Calculated properties

trigonal ordered W0.5Mo0.5Al5 in No. 149 (uniaxial strain ε = +1% along [1-100]) was studied in PBE, where its lattice constant a equals 4.946 Å, its lattice constant c equals 8.870 Å, its density equals 4.888 g/cm³, its mean distance to the nearest neighbour equals 2.754 Å, its shortest distance from Mo to its first shell of neighbours equals 2.749 Å and its longest distance from Mo to its first shell of neighbours equals 2.868 Å.
monoclinic Li2ZrO3 in No. 15 was studied in PBE, where its lattice constant a equals 5.454 Å, its lattice constant b equals 9.076 Å, its lattice constant c equals 5.454 Å, its density equals 4.084 g/cm³, its mean distance to the nearest neighbour equals 2.082 Å and its β of the conventional cell equals 112.7 °. Experiment gives Li2ZrO3 (C2/c) a = 5.422, b = 9.022, c = 5.419 Å (neutron powder diffraction, on the paper's own axes) and a density of 4150 kg/m³ (298 K, theoretical density).
Within PBE+U, orthorhombic Gd2Ni17Si9 in No. 69 is found to have a lattice constant a of 10.82 Å, a lattice constant b of 11.25 Å and a lattice constant c of 11.41 Å.
trigonal GeBiSb3S7 in No. 156 was studied in rVV10, where its lattice constant a equals 3.983 Å, its lattice constant c equals 21.67 Å, its density equals 4.861 g/cm³ and its mean distance to the nearest neighbour equals 2.751 Å.
A sheet of InS was studied in PBE, where its lattice constant a equals 3.908 Å, its mean distance to the nearest neighbour equals 2.546 Å, its height between the outermost atoms equals 5.180 Å, its shortest distance from S to its first shell of neighbours equals 2.546 Å and its longest distance from S to its first shell of neighbours equals 2.546 Å.
Within r²SCAN+D3(BJ), orthorhombic NbW2MoSe8 in No. 25 ((010) biaxial strain, ε = -0.75%) is found to have a lattice constant a of 3.316 Å, a lattice constant b of 12.97 Å, a lattice constant c of 5.744 Å, a density of 7.989 g/cm³, a mean distance to the nearest neighbour of 2.530 Å and a shortest distance from W to its first shell of neighbours of 2.518 Å.
Within PBE+U, tetragonal LiFeRhF6 in No. 102 is found to have a lattice constant a of 4.754 Å and a lattice constant c of 9.524 Å.
tetragonal MnFe2Pd4Ni5 in No. 99 ((110) biaxial strain, ε = -1.2%) was studied in PBEsol, where its lattice constant a equals 3.708 Å, its lattice constant c equals 10.56 Å, its density equals 10.13 g/cm³, its mean distance to the nearest neighbour equals 2.515 Å, its shortest distance from Fe to its first shell of neighbours equals 2.412 Å and its longest distance from Fe to its first shell of neighbours equals 2.651 Å.
Within LDA, orthorhombic FeCoB in No. 46 ((001) biaxial strain, ε = -1.5%) is found to have a lattice constant a of 4.047 Å, a lattice constant b of 4.847 Å, a lattice constant c of 4.986 Å, a density of 8.530 g/cm³, a mean distance to the nearest neighbour of 2.072 Å and a shortest distance from Co to its first shell of neighbours of 2.095 Å.
monoclinic AgCu2Al3O6 in No. 12 ((001) biaxial strain, ε = -1%) was studied in PBEsol, where its lattice constant a equals 14.08 Å, its lattice constant b equals 2.833 Å, its lattice constant c equals 6.731 Å, its density equals 5.608 g/cm³, its mean distance to the nearest neighbour equals 1.886 Å and its shortest distance from Al to its first shell of neighbours equals 1.867 Å.
Within PBE+U, CdCrF5 in C2/c is found to have a lattice constant a of 9.026 Å, a lattice constant b of 6.578 Å, a lattice constant c of 7.667 Å and a β of the conventional cell of 115.1 °.
orthorhombic Nb2CuAl in No. 47 ((001) biaxial strain, ε = +1%) was studied in r2SCAN, where its lattice constant a equals 2.859 Å, its lattice constant b equals 4.058 Å, its lattice constant c equals 5.488 Å, its density equals 7.207 g/cm³, its mean distance to the nearest neighbour equals 2.727 Å and its shortest distance from Al to its first shell of neighbours equals 2.744 Å.